Calculated properties

Calculations on HgZn7Se7S (Pm) with GGA-PBE yield a mass per unit volume of 5.379 g/cm³, a mean nearest-neighbor separation of 2.466 Å, a lattice parameter along the a axis of 7.059 Å, a unit-cell parameter b of 4.062 Å, a unit cell dimension c of 13.38 Å and a conventional-cell β of 90.02 degrees. Calculations on HfZrGeSiO8 (I-4) with GGA-PBE yield a mass per unit volume of 6.685 g/cm³, a mean nearest-neighbor separation of 1.799 Å, a lattice parameter along the a axis of 4.831 Å, a unit cell dimension c of 10.61 Å, a mean bond length at the Hf site for 8-fold coordination of 2.202 Å and a mean bond length at the Zr site for 8-fold coordination of 2.228 Å. Calculations on Cd4TeS3 (P-43m) with GGA-PBEsol yield a mass per unit volume of 5.182 g/cm³, a mean nearest-neighbor separation of 2.576 Å, a lattice parameter along the a axis of 5.998 Å, a mean bond length at the S site for 4-fold coordination of 2.551 Å and a mean bond length at the Te site for 4-fold coordination of 2.746 Å. Calculations on Re3MoS5Se3 (Pm) with PBE+D3(BJ) yield a mass per unit volume of 8.042 g/cm³, a mean nearest-neighbor separation of 2.420 Å, a lattice parameter along the a axis of 5.614 Å, a unit-cell parameter b of 3.102 Å, a unit cell dimension c of 12.47 Å and a conventional-cell β of 90.71 degrees. With GGA-PBE, we obtain for Li4InGa3Se8 (R3m) a mass per unit volume of 4.094 g/cm³, a mean nearest-neighbor separation of 2.432 Å, a lattice parameter along the a axis of 8.190 Å, a unit cell dimension c of 20.60 Å, a mean bond length at the In site for 4-fold coordination of 2.665 Å and a mean bond length at the Ga site for 4-fold coordination of 2.515 Å. With GGA-PBEsol, we obtain for Ag6Al5InO12 (P-31m) a mass per unit volume of 6.549 g/cm³, a mean nearest-neighbor separation of 1.976 Å, a lattice parameter along the a axis of 5.104 Å, a unit cell dimension c of 12.24 Å, a mean bond length at the In site for 6-fold coordination of 2.138 Å and a mean bond length at the Al site for 6-fold coordination of 1.932 Å. Calculations on ordered Rb0.75Na0.25F (Pm-3m) with GGA-PBEsol yield a mass per unit volume of 3.616 g/cm³, a mean nearest-neighbor separation of 2.732 Å, a lattice parameter along the a axis of 5.465 Å, a mean bond length at the Na site for 6-fold coordination of 2.732 Å and a mean bond length at the Rb site for 6-fold coordination of 2.732 Å. With GGA-PBEsol, we obtain for In3Ga2AlAsN5 (P3m1) a mass per unit volume of 6.060 g/cm³, a mean nearest-neighbor separation of 2.051 Å, a lattice parameter along the a axis of 3.449 Å, a unit cell dimension c of 34.90 Å, a mean bond length at the As site for 4-fold coordination of 2.393 Å and a mean bond length at the N site for 4-fold coordination of 2.095 Å. Calculations on Sn3SiGe2C2 (P3m1) with GGA-PBEsol yield a mass per unit volume of 5.908 g/cm³, a mean nearest-neighbor separation of 2.201 Å, a lattice parameter along the a axis of 3.407 Å, a unit cell dimension c of 15.48 Å, a mean bond length at the Ge site for 4-fold coordination of 2.184 Å and a mean bond length at the C site for 4-fold coordination of 2.104 Å. Calculations on InGaAl6As8 (P1) with GGA-PBEsol yield a mass per unit volume of 4.179 g/cm³, a mean nearest-neighbor separation of 2.464 Å, a lattice parameter along the a axis of 7.017 Å, a unit-cell parameter b of 8.100 Å, a unit cell dimension c of 8.100 Å and a mean bond length at the Ga site for 4-fold coordination of 2.465 Å. With PBE+D3(BJ), we obtain for Bi2TeSSe (Pm) a mass per unit volume of 7.545 g/cm³, a mean nearest-neighbor separation of 2.885 Å, a lattice parameter along the a axis of 7.207 Å, a unit-cell parameter b of 4.174 Å, a unit cell dimension c of 9.896 Å and a conventional-cell β of 103.9 degrees. With LDA, we obtain for Pt2ZnHgSi4 (P-3m1) a mass per unit volume of 9.301 g/cm³, a mean nearest-neighbor separation of 2.484 Å, a lattice parameter along the a axis of 3.907 Å, a unit cell dimension c of 10.38 Å, a mean bond length at the Zn site for 8-fold coordination of 2.627 Å and a mean bond length at the Hg site for 8-fold coordination of 2.849 Å. Calculations on CSi3 (P3) with GGA-PBE yield a mass per unit volume of 2.682 g/cm³, a mean nearest-neighbor separation of 1.943 Å, a lattice parameter along the a axis of 5.994 Å, a unit cell dimension c of 5.746 Å and a mean bond length at the C site for 4-fold coordination of 1.895 Å. Calculations on Na2GeO3 (Cmc21) with GGA-PBE yield a mass per unit volume of 3.194 g/cm³, a mean nearest-neighbor separation of 1.949 Å, a lattice parameter along the a axis of 10.96 Å, a unit-cell parameter b of 6.314 Å, a unit cell dimension c of 5.007 Å and a mean bond length at the Ge site for 4-fold coordination of 1.791 Å. Experimentally, Na2GeO3 (Cmc21) has a density of 3.31 g/cm³ (orthorhombic) and a = 10.85, b = 6.21, c = 4.91 Å (diffraction, on the paper's own axes). Calculations on TiBrCl3 (P1) with r²SCAN+D3(BJ) yield a mass per unit volume of 3.020 g/cm³, a mean nearest-neighbor separation of 2.286 Å, a lattice parameter along the a axis of 6.040 Å, a unit-cell parameter b of 6.918 Å, a unit cell dimension c of 6.919 Å and an average distance from Cl to the nearest atom of 2.275 Å. With GGA-PBE, we obtain for ordered Si0.5Sn0.25Ge0.25 (P4/mmm) a mass per unit volume of 5.019 g/cm³, a mean nearest-neighbor separation of 2.723 Å, a mean bond length at the Sn site for 6-fold coordination of 2.736 Å and a mean bond length at the Ge site for 6-fold coordination of 2.736 Å. Calculations on Al4In2Ga2Te3Se5 (Pm) with r²SCAN+D3(BJ) yield a mass per unit volume of 4.600 g/cm³, a mean nearest-neighbor separation of 2.506 Å, a lattice parameter along the a axis of 6.812 Å, a unit-cell parameter b of 3.934 Å, a conventional-cell β of 90.20 degrees and a mean bond length at the In site for 4-fold coordination of 2.710 Å. With GGA-PBE, we obtain for BaCaLiMgZn2 (Pm) a mass per unit volume of 3.610 g/cm³, a mean nearest-neighbor separation of 3.057 Å, a lattice parameter along the a axis of 6.032 Å, a unit-cell parameter b of 9.687 Å, a unit cell dimension c of 6.117 Å and a conventional-cell β of 119.1 degrees. Calculations on GaScAl2B2N6 (Cm) with GGA-PBE yield a mass per unit volume of 3.907 g/cm³, a mean nearest-neighbor separation of 1.735 Å, a lattice parameter along the a axis of 10.99 Å, a unit-cell parameter b of 3.035 Å, a unit cell dimension c of 7.134 Å and a conventional-cell β of 101.6 degrees. Calculations on YTaSe3S3 (Pm) with r²SCAN+D3(BJ) yield a mass per unit volume of 5.676 g/cm³, a mean nearest-neighbor separation of 2.432 Å, a lattice parameter along the a axis of 5.240 Å, a unit-cell parameter b of 3.623 Å, a unit cell dimension c of 9.379 Å and a conventional-cell β of 97.88 degrees. Calculations on Hf5ZrN8 (R-3m) with GGA-PBEsol yield a mass per unit volume of 9.977 g/cm³, a mean nearest-neighbor separation of 2.101 Å, a lattice parameter along the a axis of 6.358 Å, a unit cell dimension c of 15.63 Å, a mean bond length at the Hf site for 4-fold coordination of 2.134 Å and a mean bond length at the Zr site for 4-fold coordination of 2.196 Å. Calculations on Cs2PbGeIBr5 (I4mm) with GGA-PBEsol yield a mass per unit volume of 4.724 g/cm³, a mean nearest-neighbor separation of 3.015 Å, a lattice parameter along the a axis of 8.018 Å, a unit cell dimension c of 11.72 Å, a mean bond length at the I site for 2-fold coordination of 3.019 Å and a mean bond length at the Br site for 2-fold coordination of 2.838 Å. Calculations on Fe6As2P (P-6) with GGA-PBE yield a mass per unit volume of 7.851 g/cm³, a mean nearest-neighbor separation of 2.300 Å, a lattice parameter along the a axis of 5.968 Å, a unit cell dimension c of 3.537 Å, a mean bond length at the P site for 9-fold coordination of 2.349 Å and a mean bond length at the As site for 9-fold coordination of 2.452 Å. Calculations on FeRu3Zn2Ge2 (I4mm) with GGA-PBE yield a mass per unit volume of 9.628 g/cm³, a mean nearest-neighbor separation of 2.565 Å, a lattice parameter along the a axis of 4.278 Å, a unit cell dimension c of 11.97 Å, a mean bond length at the Ru site for 14-fold coordination of 2.789 Å and a mean bond length at the Fe site for 14-fold coordination of 2.773 Å. Calculations on Al5Sb2PAs2 (Cm) with GGA-PBEsol yield a mass per unit volume of 3.753 g/cm³, a mean nearest-neighbor separation of 2.469 Å, a lattice parameter along the a axis of 7.128 Å, a unit-cell parameter b of 20.61 Å, a unit cell dimension c of 7.137 Å and a conventional-cell β of 109.3 degrees. With GGA-PBEsol, we obtain for Li4Cd2SnGeS8 (Pm) a mass per unit volume of 3.362 g/cm³, a mean nearest-neighbor separation of 2.354 Å, a lattice parameter along the a axis of 6.425 Å, a unit-cell parameter b of 7.826 Å, a unit cell dimension c of 6.880 Å and a conventional-cell β of 90.28 degrees. Calculations on InGa2Al3As2P4 (Cm) with GGA-PBEsol yield a mass per unit volume of 3.846 g/cm³, a mean nearest-neighbor separation of 2.390 Å, a lattice parameter along the a axis of 14.69 Å, a unit-cell parameter b of 3.950 Å, a unit cell dimension c of 9.414 Å and a conventional-cell β of 105.7 degrees. With GGA-PBEsol, we obtain for HfTiV2O8 (C222) a mass per unit volume of 5.453 g/cm³, a mean nearest-neighbor separation of 1.917 Å, a lattice parameter along the a axis of 5.349 Å, a unit-cell parameter b of 9.699 Å, a unit cell dimension c of 5.355 Å and a mean bond length at the Ti site for 6-fold coordination of 1.957 Å. Calculations on Pb4Zr2HfTiO12 (Amm2) with GGA-PBEsol yield a mass per unit volume of 8.572 g/cm³, a mean nearest-neighbor separation of 2.071 Å, a lattice parameter along the a axis of 8.107 Å, a unit-cell parameter b of 8.108 Å, a unit cell dimension c of 8.426 Å and a mean bond length at the Ti site for 5-fold coordination of 1.950 Å. Calculations on TaNbW2Te8 (Pm) with GGA-PBEsol yield a mass per unit volume of 9.196 g/cm³, a mean nearest-neighbor separation of 2.747 Å, a lattice parameter along the a axis of 6.451 Å, a unit-cell parameter b of 3.493 Å, a unit cell dimension c of 13.32 Å and a conventional-cell β of 90.10 degrees. Calculations on BaSrZr2O6 (R3m) with GGA-PBEsol yield a mass per unit volume of 5.799 g/cm³, a mean nearest-neighbor separation of 2.205 Å, a lattice parameter along the a axis of 5.878 Å, a unit cell dimension c of 14.45 Å and a mean bond length at the Zr site for 6-fold coordination of 2.082 Å. Calculations on Cs2Ag2I3Cl3 (Fmm2) with GGA-PBE yield a mass per unit volume of 4.271 g/cm³, a lattice parameter along the a axis of 11.47 Å, a unit-cell parameter b of 11.62 Å and a mean bond length at the Ag site for 2-fold coordination of 2.477 Å.